Computed values

Calculations on Cu8SeO3 (F-43m) with HSE06 yield an atomic volume of 16 Å3/atom.
Calculations on intermetallic MgHf2Sn (P4/mmm) with r2SCAN yield an atomic volume of 21 Å3/atom.
Calculations on intermetallic TiNb3 (Fm-3m) with r2SCAN yield an atomic volume of 18 Å3/atom.
With PET-OMat-S (machine-learned potential), we obtain for Mg2ZnO3 (Immm) (at 2 GPa) an atomic volume of 10 Å3/atom.
Calculations on MgPbF6 (magnesium lead fluoride) (Fm-3m) with PBEsol yield an atomic volume of 17 Å3/atom. In experiments on MgPbF6 (R-3), the volume is 13.88 Å³/atom (diffraction).
Calculations on intermetallic YNiAuZn (R3m) ((0001) in-plane biaxial strain of +0.75%) with PBEsol yield an atomic volume of 18 Å3/atom.
With r2SCAN+D3(BJ), we obtain for Nb2TiSnS8 (niobium titanium tin sulfide) (P-1) (under uniaxial strain of -1.5% in the [001] direction) an atomic volume of 21 Å3/atom.
Calculations on CsMgBeBr5 (cesium magnesium beryllium bromide) (P1) with PET-MAD-S 1.6 (machine-learned potential) yield an atomic volume of 33 Å3/atom.
With PBEsol, we obtain for HgSc2SeTe3 (P1) an atomic volume of 33 Å3/atom.
Calculations on CuAu-ordered CuAlS2 (at a pressure of 9 GPa) with LDA yield an atomic volume of 16 Å3/atom. As measured, CuAlS2 (I-42d) at ambient pressure has a volume of 18.57 Å³/atom (diffraction).
With PBEsol, we obtain for CuPS3 (P4_2/mnm) (under uniaxial strain of +3.6% in the [001] direction) an atomic volume of 20 Å3/atom.
Calculations on TaN (P63/mmc) with PBEsol yield an atomic volume of 10 Å3/atom. Experiment gives TaN (P63/mmc) a volume of 9.89 Å³/atom (diffraction).
Calculations on TiV3Mo2C3 (titanium vanadium molybdenum carbide) (P3m1) with optPBE-vdW yield an atomic volume of 12 Å3/atom.
Calculations on MgPtAgIn (F-43m) with rSCAN yield an atomic volume of 18 Å3/atom.
Calculations on Ba4BiTe2Br (I4/mmm) with PBEsol yield an atomic volume of 41 Å3/atom.
With HSE06, we obtain for In4GaP3As2 (R3m) an atomic volume of 26 Å3/atom.
With WC, we obtain for intermetallic Ta2VCo2Ru (C2/m) an atomic volume of 14 Å3/atom.
With HSE06, we obtain for TaVCu6Zn4 (I4/mmm) an atomic volume of 13 Å3/atom.
Calculations on tetragonal scheelite BiVO4 with AM05+U yield an atomic volume of 13 Å3/atom. Measurements on BiVO4 (Pbcn) find a volume of 13.51 Å³/atom (diffraction).
With MACE-MPA-0 (machine-learned potential), we obtain for Sr2AuAs (Fm-3m) an atomic volume of 28 Å3/atom.
With BEEF-vdW, we obtain for AlGa5N3P3 (Cm) an atomic volume of 16 Å3/atom.
Calculations on KBa2BiO5 (Immm) (-3% biaxial strain in the (010) plane) with PBEsol yield an atomic volume of 18 Å3/atom.
With BEEF-vdW, we obtain for L11 PtCu (R-3m) an atomic volume of 14 Å3/atom.
With HSE06, we obtain for Cd4Hg2Se4TeS (Cm) an atomic volume of 30 Å3/atom.